{"compound": "tetragonal Mg4TeSSe2", "space_group": "I-42m", "method": "DFT (PBEsol)", "longitudinal speed of sound in a polycrystal [km/s]": 4.555, "transverse speed of sound in a polycrystal [km/s]": 2.140, "elastic Debye temperature [K]": 239.7}
{"compound": "monoclinic Ga5P3NAs", "space_group": "Cm", "method": "PET-MAD-S 1.6 (machine-learned potential)", "longitudinal speed of sound in a polycrystal [km/s]": 5.846, "transverse speed of sound in a polycrystal [km/s]": 3.434, "elastic Debye temperature [K]": 427.7}
{"compound": "monoclinic InGa2AlSb4", "space_group": "Cm", "method": "SevenNet-l3i5+D3(BJ) (machine-learned potential)", "longitudinal speed of sound in a polycrystal [km/s]": 3.481, "transverse speed of sound in a polycrystal [km/s]": 1.725, "elastic Debye temperature [K]": 185.7}
{"compound": "cubic InGa3Sb4", "space_group": "P-43m", "method": "MACE-MPA-0 (machine-learned potential)", "longitudinal speed of sound in a polycrystal [km/s]": 3.811, "transverse speed of sound in a polycrystal [km/s]": 2.072, "elastic Debye temperature [K]": 218.2}
{"compound": "zinc-blende CdS", "measured": "CdS (P63mc): longitudinal speed of sound = 4.25 km/s (single crystal, low temperature, resonant Brillouin scattering), Debye temperature = 216 K (calorimetric, low-temperature limit, T = 0; Mn impurity present); CdS (hexagonal, point group 6mm, P63mc): transverse speed of sound = 1800 m/s (single crystal, shear mode)", "method": "DFT-LDA", "longitudinal speed of sound in a polycrystal [km/s]": 4.312, "transverse speed of sound in a polycrystal [km/s]": 1.918, "elastic Debye temperature [K]": 223.2}
{"compound": "cubic SrTiO3", "space_group": "Pm-3m", "measured": "longitudinal speed of sound = 8.03 km/s (perovskite, isotropic aggregate value), transverse speed of sound = 4.778 km/s (perovskite, 298 K, Hill average of single-crystal elastic constants, ultrasonic pulse), Debye temperature = 490 K", "method": "optB88-vdW", "longitudinal speed of sound in a polycrystal [km/s]": 8.122, "transverse speed of sound in a polycrystal [km/s]": 4.776, "elastic Debye temperature [K]": 686.4}
{"compound": "monoclinic In4AlGaAs6", "space_group": "Cm", "method": "DFT (PBEsol)", "longitudinal speed of sound in a polycrystal [km/s]": 4.328, "transverse speed of sound in a polycrystal [km/s]": 2.377, "elastic Debye temperature [K]": 265.5}
{"compound": "monoclinic Al6Ga2P7Sb", "space_group": "Cm", "method": "SevenNet-0 (machine-learned potential)", "longitudinal speed of sound in a polycrystal [km/s]": 6.273, "transverse speed of sound in a polycrystal [km/s]": 3.212, "elastic Debye temperature [K]": 384.1}
{"compound": "monoclinic Mg3Zn3Te2Se4", "space_group": "Cm", "method": "DFT (PBEsol)", "longitudinal speed of sound in a polycrystal [km/s]": 4.077, "transverse speed of sound in a polycrystal [km/s]": 1.997, "elastic Debye temperature [K]": 224.8}
{"compound": "monoclinic In2Al5AsSb4P2", "space_group": "Cm", "method": "PET-MAD-S 1.6 (machine-learned potential)", "longitudinal speed of sound in a polycrystal [km/s]": 4.742, "transverse speed of sound in a polycrystal [km/s]": 2.651, "elastic Debye temperature [K]": 292.8}
{"compound": "zinc-blende InAs", "space_group": "F-43m", "measured": "longitudinal speed of sound = 4.28 km/s, transverse speed of sound = 2.35 km/s, Debye temperature = 249 K (bulk value)", "method": "DFT (PBEsol)", "remark": "doubtful: the k-mesh, or the interpolation on it, may be too coarse", "longitudinal speed of sound in a polycrystal [km/s]": 3.807, "transverse speed of sound in a polycrystal [km/s]": 1.831, "elastic Debye temperature [K]": 201.2}
{"compound": "rock-salt TiC", "space_group": "Fm-3m", "measured": "longitudinal speed of sound = 10.12 km/s (ceramic, ultrasonic pulse-echo), transverse speed of sound = 6.1 km/s (ceramic, 96% dense, pulse-echo ultrasonic), Debye temperature = 860 K (calorimetric)", "method": "GFN1-xTB (tight binding)", "longitudinal speed of sound in a polycrystal [km/s]": 9.525, "transverse speed of sound in a polycrystal [km/s]": 5.263, "elastic Debye temperature [K]": 815.9}
{"compound": "cubic perovskite CsCdBr3", "space_group": "Pm-3m", "method": "DFT (PBEsol)", "longitudinal speed of sound in a polycrystal [km/s]": 3.134, "transverse speed of sound in a polycrystal [km/s]": 1.670, "elastic Debye temperature [K]": 173.2}
{"compound": "rock-salt SnTe", "space_group": "Fm-3m", "measured": "longitudinal speed of sound = 3250 m/s (ultrasonic pulse echo), transverse speed of sound = 1838 m/s, or 1.838 km/s, Debye temperature = 132 K (cubic)", "method": "DFT-LDA", "remark": "doubtful", "longitudinal speed of sound in a polycrystal [km/s]": 3.818, "transverse speed of sound in a polycrystal [km/s]": 2.257, "elastic Debye temperature [K]": 237.5}
{"compound": "B3 AlAs", "measured": "longitudinal speed of sound = 5.7 km/s (approximate, derived from GaAs/AlAs superlattice line frequencies with elastic model, along growth axis, Raman folded acoustic phonons), Debye temperature = 417 K (sphalerite)", "method": "PW91", "longitudinal speed of sound in a polycrystal [km/s]": 5.814, "transverse speed of sound in a polycrystal [km/s]": 3.341, "elastic Debye temperature [K]": 385.7}
{"compound": "monoclinic GaAl5Sb3As3", "space_group": "Pm", "method": "SevenNet-l3i5 (machine-learned potential)", "longitudinal speed of sound in a polycrystal [km/s]": 4.660, "transverse speed of sound in a polycrystal [km/s]": 2.387, "elastic Debye temperature [K]": 264.9}
{"compound": "orthorhombic Al3GaAs2Sb2", "space_group": "Pmm2", "method": "DFT (PBEsol)", "longitudinal speed of sound in a polycrystal [km/s]": 4.937, "transverse speed of sound in a polycrystal [km/s]": 2.785, "elastic Debye temperature [K]": 311.7}
{"compound": "orthorhombic MgCdZn2O4", "space_group": "Amm2", "method": "DFT (PBEsol)", "longitudinal speed of sound in a polycrystal [km/s]": 5.402, "transverse speed of sound in a polycrystal [km/s]": 2.305, "elastic Debye temperature [K]": 326.7}
{"compound": "cubic Sn7Ge", "space_group": "P-43m", "method": "DFT (PBE)", "longitudinal speed of sound in a polycrystal [km/s]": 3.512, "transverse speed of sound in a polycrystal [km/s]": 1.991, "elastic Debye temperature [K]": 201.3}
{"compound": "YSc3Cu4", "space_group": "Im-3m", "method": "DFT (PBEsol)", "longitudinal speed of sound in a polycrystal [km/s]": 5.075, "transverse speed of sound in a polycrystal [km/s]": 2.687, "elastic Debye temperature [K]": 344.9}
{"compound": "cubic CdTe", "measured": "longitudinal speed of sound = 3.4 km/s (zincblende, 300 K), transverse speed of sound = 1.7 km/s (zincblende, 300 K), Debye temperature = 158 K (sphalerite, best fit to thermal property data)", "method": "PBE+D4", "longitudinal speed of sound in a polycrystal [km/s]": 3.151, "transverse speed of sound in a polycrystal [km/s]": 1.486, "elastic Debye temperature [K]": 152.0}
{"compound": "Sn3Ge3Si2", "space_group": "Fmm2", "method": "PET-OMat-S (machine-learned potential)", "longitudinal speed of sound in a polycrystal [km/s]": 4.485, "transverse speed of sound in a polycrystal [km/s]": 2.665, "elastic Debye temperature [K]": 291.6}
{"compound": "monoclinic Al6As5P", "space_group": "Cm", "method": "DFT (PBE)", "longitudinal speed of sound in a polycrystal [km/s]": 6.039, "transverse speed of sound in a polycrystal [km/s]": 3.468, "elastic Debye temperature [K]": 403.0}
{"compound": "monoclinic Al6As2PSb3", "space_group": "Cm", "method": "PET-OMat-S (machine-learned potential)", "longitudinal speed of sound in a polycrystal [km/s]": 5.177, "transverse speed of sound in a polycrystal [km/s]": 2.930, "elastic Debye temperature [K]": 326.3}
{"compound": "diamond cubic Si", "measured": "longitudinal speed of sound = 9.05 km/s, transverse speed of sound = 5.33 km/s, Debye temperature = 649 K (0 K, from elastic constants)", "method": "GFN1-xTB (tight binding)", "longitudinal speed of sound in a polycrystal [km/s]": 8.308, "transverse speed of sound in a polycrystal [km/s]": 4.697, "elastic Debye temperature [K]": 555.2}
{"compound": "NaCl-type NaBr", "measured": "longitudinal speed of sound = 3.33 km/s (rock salt, 300 K, Hill average of single-crystal elastic constants, ultrasonic pulse), transverse speed of sound = 1.885 km/s (298 K), Debye temperature = 225 K (measured at about half the Debye temperature)", "method": "SevenNet-l3i5 (machine-learned potential)", "longitudinal speed of sound in a polycrystal [km/s]": 3.253, "transverse speed of sound in a polycrystal [km/s]": 1.813, "elastic Debye temperature [K]": 199.0}
{"compound": "monoclinic In2Ga2PSbAs2", "space_group": "C2", "method": "PET-MAD-S 1.6+D3(BJ) (machine-learned potential)", "longitudinal speed of sound in a polycrystal [km/s]": 4.360, "transverse speed of sound in a polycrystal [km/s]": 2.453, "elastic Debye temperature [K]": 275.1}
{"compound": "monoclinic Zn4TeS2Se", "space_group": "Pm", "method": "DFT (PBEsol)", "longitudinal speed of sound in a polycrystal [km/s]": 4.575, "transverse speed of sound in a polycrystal [km/s]": 2.421, "elastic Debye temperature [K]": 287.1}
{"compound": "tetragonal Al4PSbAs2", "space_group": "I-4", "method": "MACE-MPA-0 (machine-learned potential)", "longitudinal speed of sound in a polycrystal [km/s]": 5.903, "transverse speed of sound in a polycrystal [km/s]": 3.147, "elastic Debye temperature [K]": 363.1}
{"compound": "KCl", "space_group": "Pm-3m", "measured": "KCl (phase not stated): Debye temperature = 230 K (23 to 550 K, calorimetric, heat capacity Debye fit); KCl (rock salt, Fm-3m): transverse speed of sound = 2.196 km/s (single crystal, 298 K, Hill average of single-crystal elastic constants, ultrasonic pulse); KCl (sylvite, Fm-3m): longitudinal speed of sound = 4.11 km/s (polycrystal, pore-free evaporite rock, mean value)", "method": "PBE+D3(BJ)", "longitudinal speed of sound in a polycrystal [km/s]": 4.097, "transverse speed of sound in a polycrystal [km/s]": 2.309, "elastic Debye temperature [K]": 256.5}
{"compound": "monoclinic In2GaAsP2", "space_group": "Cc", "method": "PET-OMat-S (machine-learned potential)", "longitudinal speed of sound in a polycrystal [km/s]": 4.662, "transverse speed of sound in a polycrystal [km/s]": 2.661, "elastic Debye temperature [K]": 299.5}
{"compound": "tetragonal In4AsP2N", "space_group": "P-42m", "method": "GFN1-xTB (tight binding)", "longitudinal speed of sound in a polycrystal [km/s]": 4.152, "transverse speed of sound in a polycrystal [km/s]": 1.942, "elastic Debye temperature [K]": 224.8}